DFT results

PtAu2Ga3 (C2); PBEsol (remark: doubtful: the k-mesh, or the interpolation on it, may be too coarse); N(E) within ~0.4 eV of E_F 0.281 states/eV per atom
Mg2Sc (P6_3/mmc); TPSS; N(E) within ~0.4 eV of E_F 1.047 states/eV per atom
AgSb2AlSe5 (P3m1), sheet, 1 layer; PET-OMAD-S (machine-learned potential) (remark: doubtful: it includes the strain energy of another functional's geometry); E_f -0.31 eV atom⁻¹
PtAu2Cu9(0001) (P-3m1), d_slab = 19.2 Å; PBE; WF 4.83 eV
SrMg2N2 (P-3m1); PET-OMAD-S (machine-learned potential); E_f -0.81 eV atom⁻¹
behierite (BTaO4), (110) face, d_slab = 4.4 Å; PBEsol; conduction band minimum below the vacuum level 4.98 eV
Cu3Sn(0001) (P6_3/mmc), d_slab = 6.5 Å; PBE; computed energy band gap 0.00 eV; vs experiment: bulk Cu3Sn (Cmcm): band gap = 0 eV (metallic, no gap)
AsP, sheet; LDA; conduction band minimum below the vacuum level 4.07 eV
TaGe2(001) (Fddd), d_slab = 11.1 Å; PBE (remark: doubtful: it includes the strain energy of another functional's geometry); γ_surf 1.40 J/m²
rock-salt VC(001) (Fm-3m), d_slab = 12.3 Å; AM05; WF 4.21 eV; vs experiment: VC (Fm-3m): work function = 3.85 eV (298 K)
AlN(110) (F-43m), d_slab = 18.6 Å; PBE; conduction band minimum below the vacuum level 2.85 eV; vs experiment: AlN (P63mc): electron affinity = 1.9 eV
Ti, film with its surfaces parallel to the (0001) planes, around 12 Å in thickness; PBEsol; N(E) within ~0.2 eV of E_F 0.966 states/eV per atom
SnGeSi2O8 (Imm2); r2SCAN; electron effective mass 0.33 m_0
TaMoSe4 (P-6m2), niobium atom occupying a tantalum lattice site, sublattice concentration 1/4; LDA; N(E) within ~0.4 eV of E_F 0.371 states/eV per atom
TiCo6Si6 (P6/mmm); LDA; N(E) within ~0.4 eV of E_F 0.663 states/eV per atom
rock-salt YN (Fm-3m), (001) surface, 14.7 Å film; SevenNet-l3i5 (machine-learned potential); γ_surf 0.92 J/m²